Simulation summary

cassiterite (SnO₂)
functional: DFT-PBE
remark: doubtful
volumetric mass density: 6.598 g/cc
measured: density = 6.95 g/cm³ (298 K)

PtFe (Pm3̄m, no. 221)
functional: DFT-PBE
remark: not the ground state
volumetric mass density: 14.60 g/cc
average distance from each atom to its closest neighbor: 2.646 Å
cell parameter a: 3.056 Å
average nearest-neighbor distance at the 8-coordinate Pt site: 2.646 Å
measured: PtFe (tetraferroplatinum, P4/mmm): density = 15.07 g/cm³

orthorhombic WP₂
functional: DFT-r2SCAN
volumetric mass density: 9.204 g/cc
average distance from each atom to its closest neighbor: 2.263 Å
cell parameter a: 3.185 Å
unit-cell edge length b: 11.16 Å
c-axis lattice parameter: 4.988 Å
shortest W nearest-neighbor distance: 2.486 Å
measured: density = 9.17 g/cm³ (MoP2 type), a = 3.164, c = 4.98 Å (orthorhombic Cmc2_1, powder X-ray diffraction, on the paper's own axes)

ordered Cd₀.₂Mg₀.₈S₀.₂Se₀.₈ (Imm2, no. 44)
functional: DFT-PBE
volumetric mass density: 3.473 g/cc
average distance from each atom to its closest neighbor: 2.553 Å
cell parameter a: 4.232 Å
unit-cell edge length b: 21.11 Å
c-axis lattice parameter: 5.970 Å
average nearest-neighbor distance at the 4-coordinate Mg site: 2.576 Å

Re₂OsB₂ (P4/mbm, no. 127)
functional: DFT-r2SCAN
volumetric mass density: 17.66 g/cc
average distance from each atom to its closest neighbor: 2.140 Å
cell parameter a: 5.460 Å
c-axis lattice parameter: 3.686 Å
average nearest-neighbor distance at the 4-coordinate Os site: 2.185 Å

TaVSe₅ (Cmmm, no. 65)
functional: DFT-r2SCAN
volumetric mass density: 4.030 g/cc
average distance from each atom to its closest neighbor: 2.367 Å
cell parameter a: 9.467 Å
unit-cell edge length b: 11.67 Å
c-axis lattice parameter: 9.354 Å
average nearest-neighbor distance at the 2-coordinate Se site: 2.406 Å

Al₄C₂Sn (R3m, no. 160)
functional: DFT-PBE
volumetric mass density: 3.768 g/cc
average distance from each atom to its closest neighbor: 2.163 Å
cell parameter a: 3.267 Å
c-axis lattice parameter: 35.84 Å
first-shell ⟨d⟩ at the Sn site: 2.774 Å

CaCuP (P6₃/mmc, no. 194)
functional: DFT-PBEsol
volumetric mass density: 4.183 g/cc
average distance from each atom to its closest neighbor: 2.535 Å
cell parameter a: 3.978 Å
c-axis lattice parameter: 7.796 Å
average nearest-neighbor distance at the 12-coordinate Ca site: 3.012 Å
measured: a = 4.056, c = 7.805 Å (powder XRD)

TaWS₂Te₂ (P6̄m2, no. 187)
functional: r2SCAN+D3(BJ)
volumetric mass density: 8.544 g/cc
average distance from each atom to its closest neighbor: 2.599 Å
cell parameter a: 3.411 Å
c-axis lattice parameter: 13.20 Å
average nearest-neighbor distance at the 6-coordinate W site: 2.708 Å

SnPbZrRuO₆ (Imm2, no. 44)
functional: DFT-PBEsol
volumetric mass density: 7.738 g/cc
average distance from each atom to its closest neighbor: 2.086 Å
cell parameter a: 5.714 Å
unit-cell edge length b: 5.732 Å
c-axis lattice parameter: 8.049 Å
average nearest-neighbor distance at the 5-coordinate Ru site: 1.966 Å

ordered Hf₀.₂₅Zr₀.₇₅S₂ (Amm2, no. 38)
functional: DFT-PBEsol
volumetric mass density: 4.920 g/cc
average distance from each atom to its closest neighbor: 2.529 Å
cell parameter a: 4.361 Å
unit-cell edge length b: 8.709 Å
c-axis lattice parameter: 12.60 Å
first-shell ⟨d⟩ at the S site: 2.800 Å

BaCaIrO₄ (I4mm, no. 107)
functional: DFT-PBEsol
volumetric mass density: 7.475 g/cc
average distance from each atom to its closest neighbor: 2.117 Å
cell parameter a: 3.911 Å
c-axis lattice parameter: 12.60 Å
average nearest-neighbor distance at the 9-coordinate Ca site: 2.616 Å

TiAlO₃ (R3̄, no. 148)
functional: DFT-PBEsol
volumetric mass density: 4.298 g/cc
average distance from each atom to its closest neighbor: 1.889 Å
cell parameter a: 4.890 Å
c-axis lattice parameter: 13.75 Å
shortest Al nearest-neighbor distance: 1.860 Å

Hg₃Sb (Pmmm, no. 47), at 2 GPa
functional: DFT-PBEsol
volumetric mass density: 12.76 g/cc
ΔV/V_0: -3.671 %

Ag2KInF6 (Fm-3m)
functional: DFT-r2SCAN
volumetric mass density: 4.568 g/cc
average distance from each atom to its closest neighbor: 2.307 Å
cell parameter a: 8.893 Å
average nearest-neighbor distance at the 12-coordinate Ag site: 3.149 Å

wurtzite CdS (P63mc)
functional: DFT-PBE
volumetric mass density: 4.632 g/cc
average distance from each atom to its closest neighbor: 2.561 Å
cell parameter a: 4.188 Å
c-axis lattice parameter: 6.817 Å
shortest Cd nearest-neighbor distance: 2.561 Å
measured: density = 4.82 g/cm³ (300 K), a = 4.137, c = 6.716 Å (300 K)